Computed values

GGA-PBEsol gives Mn2NiGe (P4/mmm) a theoretical energy band gap of 0.0 eV. DFT-LDA predicts that CsCN (Pmmn) has a ΔHf of -0.2 eV per atom. In experiments on CsCN (Pm-3m), the formation enthalpy is -27 kcal/mol (298 K). EAM (force field) gives Au7Pt2 (P-31m) a lowest zone-center optical phonon frequency (negative if imaginary) of 40.10 cm-1. HSE06+BSE gives CsCaSbCl6 (P312) a median optical transition energy E_med of 6.781 eV. rVV10 gives C5H4O3 (P21/c) (at 2 GPa) a volume per atom of 9 Å³/atom. Experimentally, C5H4O3 (P21/c) at ambient pressure has a volume of 9.97 Å³/atom (120 K, diffraction). GGA-PBEsol gives BaLuAgS3 (Cmcm) a volume per atom of 23 Å³/atom. r2SCAN meta-GGA predicts that VSe (P63/mmc) (+1% biaxial strain in the (0001) plane) (remark: not the ground state) has a volume per atom of 20 Å³/atom. In the lab, unstrained VSe (P63/mmc) shows a volume of 16.59 Å³/atom (diffraction). HSE06 hybrid DFT gives Rb2TeO2F4 (I4/m) (remark: doubtful: two programs disagree under PBEsol) an extinction coefficient at 193 nm of 0.092. r2SCAN meta-GGA gives CsHgGaF6 (P312) (+3% shear strain between [11-20] and [1-100]) a strain-induced change in total energy of 0.358 meV/atom and a shear stress σs of 0.189 GPa. optB86b-vdW predicts that MnGaSn (I4/mmm) (spins alternating (110) planes) has a theoretical energy band gap of 0.0 eV. DFT-LDA gives ZrMo2O8 (P-3m1) (at 3 GPa) a theoretical energy band gap of 3.0 eV. PET-OMAD-S (machine-learned potential) gives Sc2ZrPd (P4/mmm) (remark: without LO-TO splitting) an ω_max(Γ) of 225 cm-1. GGA-PBEsol predicts that AlB2-type MnB2 (+3.38% shear strain between [1-100] and [0001]) has a density of electronic states g(E) within roughly 0.4 eV on either side of the Fermi level of 0.273 states/eV per atom, a strain-induced change in total energy of 4.071 meV/atom and a shear stress σs of 5.209 GPa. GGA-PBEsol predicts that WTi2Si2C5 (R3m) (at 10 GPa) has a volume per atom of 11 Å³/atom. HSE06+D3 gives Li2TeCl6 (P-31m) (+3% uniaxial strain along [1-100]) a mean transverse strain ε_trans of -0.669 %. MACE-MPA-0 (machine-learned potential) gives La4NbZrO10 (Amm2) (remark: without LO-TO splitting) an ω_max(Γ) of 596 cm-1. SevenNet-0 (machine-learned potential) predicts that Tl2Cu2ZrSe4 (C2/m) has a K0 of 20 GPa. HSE06 hybrid DFT gives Sr6TeS4Se (C2/m) (at 0.5 GPa) a distance from sulfur to the furthest atom in its first coordination sphere of 3.123 Å and a change in cell volume of -1.053 %. r2SCAN meta-GGA predicts that CrSbS2 (C2/m) has a net magnetic moment μ of 0.0 μ_B/atom. DD-PBE0 gives MgSnH6 (R-3) a theoretical direct band gap of 2.339 eV. SevenNet-l3i5+D3(BJ) (machine-learned potential) gives CaInAlSe4 (I-4) (+2% biaxial strain in the (100) plane) a strain-induced change in total energy of 2.847 meV/atom and an average in-plane normal stress (+ tensile, − compressive) of 0.778 GPa. MACE-MPA-0 (machine-learned potential) predicts that La3Te2S2 (C2/m) (remark: without LO-TO splitting) has an ω_max(Γ) of 217 cm-1. r2SCAN+SOC gives Li2ThAs2 (P-3m1) an orientationally averaged effective hole mass (harmonic average) of 0.434 m0. mBEEF predicts that Sr2Pd3MgBi4 (P-4m2) has a ΔHf of -0.7 eV per atom. MS0 gives In4GaN4As (I-4m2) an optical reflectance for 589 nm light of 21.06 %, a 589 nm refractive index of 2.651, an extinction coefficient at 589 nm of 0.322, a 193 nm refractive index of 1.690 and an extinction coefficient at 193 nm of 1.875. r2SCAN meta-GGA predicts that GdAuOSe (P4/nmm) has a lowest zone-center optical phonon frequency (negative if imaginary) of -76.74 cm-1. rev-vdW-DF2 predicts that Nb2Pd (Fmmm) has a polycrystalline transverse sound velocity of 2.618 km/s and a Debye characteristic temperature from elastic data of 341.1 K. PBEsol+DMFT gives Ni2Si3Ge (Pn-3m) a theoretical energy band gap of 0.0 eV. AM05 gives V4Pd3Pt (Fmm2) (remark: doubtful: it includes the strain energy of another functional's geometry) a ΔHf of -0.3 eV per atom. HSE06 hybrid DFT gives SrRhHgGa2 (P4/mmm) a theoretical energy band gap of 0.0 eV. PET-OMAD-S (machine-learned potential) predicts that LiHg2InSe2S2 (P-4) (-1% biaxial strain in the (001) plane) has a strain-induced change in total energy of 0.695 meV/atom and an average in-plane normal stress (+ tensile, − compressive) of -0.444 GPa. HSE06 hybrid DFT predicts that InBi (P4/nmm) (+1.6% biaxial strain in the (110) plane) has a theoretical energy band gap of 0.0 eV.